Calculated properties

Crystal	Symmetry	System	Functional	Remark	Result	measured
Ca2LaSc	P4mm	on the lattice of Ca2LaY	r²SCAN	doubtful	basal-plane ρ$_e$-ph at 300 K 113.0 micro-ohm cm; phonon-limited resistivity along the c axis at 300 K 156.6 micro-ohm cm; λ$_e$-ph 0.262; mean free path of electrons at 300 K 4.926 nm	-
SnPb4SeTe4	C2/m	-1% uniaxial strain along [001]	r²SCAN	-	calculated lowest direct band-gap energy E$_{dir}$ 0.693 eV	-
monoclinic disilver carbonate	-	+1.5% biaxial (010) strain at constant perpendicular cell length	HSE	-	calculated lowest direct band-gap energy E$_{dir}$ 2.857 eV; E$_{strained}$ − E$_{unstrained}$ 1.626 meV/atom; mean in-plane stress (negative in compression) 1.215 GPa	-
Te$_2$P$_2$Se	R$\bar{3}$m, No. 166	-	r²SCAN+D3(BJ)	-	calculated lowest direct band-gap energy E$_{dir}$ 0.541 eV	-
cadmium monoxide	I4/m, No. 87	uniaxial strain ε = +1.2% along [100]	LDA	-	calculated bandgap energy 0.2 eV	unstrained CdO (Fm-3m): optical gap 2.2 eV
Rh$_2$NiAl$_3$	P4/mmm, No. 123	-	HSE	-	atomic volume 13 Å^3/atom	-
SiC	P42/mnm	-3% uniaxial strain along [100]	vdW-DF3-opt1	-	atomic volume 11 Å^3/atom	unstrained SiC (R3m): volume 10.35 Å³/atom (diffraction)
CdInGaSe$_2$Te$_2$	C2, No. 5	uniaxial strain ε = +1.2% along [001]	GGA-PBEsol	-	atomic volume 30 Å^3/atom	-
ZrNb$_3$C$_4$	I4/mmm, No. 139	-	GGA-PBEsol	-	bulk modulus B$_0$ 299 GPa	-
Al$_2$PAs	Pmn2$_1$, No. 31	-	GFN1-xTB (tight binding)	-	atomic volume 21 Å^3/atom	-
Ba2CuIn	Fm-3m	-	GGA-PBEsol	-	elastic constant C$_{44}$ 16.02 GPa; Poisson's ratio (Hill) 0.323; polycrystalline longitudinal elastic wave velocity v$_l$ 2.688 km s⁻¹; transverse acoustic velocity v$_T$ in polycrystalline form 1.375 km s⁻¹; elastic Debye temperature θ$_D$ 143.1 K	-
Rb$_2$Na$_2$SeTe	P4mm, No. 99	-	HSE	-	calculated bandgap energy 2.7 eV	-
KSr$_2$O$_6$I	R$\bar{3}$, No. 148	-	LDA	-	hole effective mass m$_h$* harmonically averaged over directions 2.423 m₀; elastic constant C$_{11}$ 141.5 GPa; elastic constant C$_{12}$ 65.61 GPa; elastic constant C$_{13}$ 33.61 GPa; elastic constant C$_{33}$ 108.2 GPa	-
AgZn$_2$AlSe$_4$	I$\bar{4}$2m, No. 121	-	GGA-PBEsol	-	electron effective mass 0.10 m₀	-
MgHg$_3$S$_4$	P$\bar{4}$m2, No. 115	-	r²SCAN	without LO-TO splitting	highest phonon wavenumber at q = 0 (without LO–TO splitting) 344 cm-1	-
LaBrI$_2$	P2$_1$/m, No. 11	-	vdW-DF-cx	-	E$_{form}$ -2.3 eV per atom	-